crystal, symmetry, system, lab value, functional, remark, result
Cs3BiO, Cm, -, -, r2SCAN+rVV10, -, calculated density 5.21 g cm⁻³; signed distance to the hull of all other phases (positive above) 10 meV per atom; energy of cohesion 2.54 eV/atom
Ag11V12O36 (silver vanadium oxide), C2, -, -, r2SCAN, the magnetic order is undecided, maximum local moment m_max 0.19 μ_B; saturation magnetisation μ_0M_s 0.01 T; magnitude of the spin polarization at the Fermi level 60 %; magnetic energy difference ΔE = E_other − E_FM (lowest-energy other order) 0.0 meV per magnetic atom
HZO (HfZrO4), Pban, (111)-oriented surface, -, r2SCAN, -, γ_surf 1.29 J/m²
intermetallic Co2GaAl, Fm-3m, (210)-oriented surface, -, r2SCAN, -, γ_surf 2.28 J/m²
intermetallic Th3Ni, Cmcm, without spin polarization, -, r2SCAN, -, K_0 68 GPa
Mo3Ru, Pm-3n, (100) surface, -, r2SCAN, -, γ_surf 3.01 J/m²
Ag2ZnBe3Al2Te8, P-4, -, -, r2SCAN+rVV10, -, K_0 55 GPa
tellurium dioxide (TeO2), Pbcn, -, "TeO2 (P41212): band gap 3.58 eV (powder, 295 K, diffuse reflectance)", HSE06, -, computed energy band gap 3.70 eV